DFT results

tetragonal Pb₂ZrTiO₆ (PZT 50/50) [P4mm, tetragonal] by GW (G0W0@PBE) → computed minimum vertical band gap 3.570 eV
rhombohedral SrHfO₃ (strontium hafnate) [R3m, rhombohedral], under 10 GPa by HSEsol → computed minimum vertical band gap 5.610 eV; vs measured: SrHfO3 (Pnma): band gap = 6.1 eV (film, spectroscopic ellipsometry)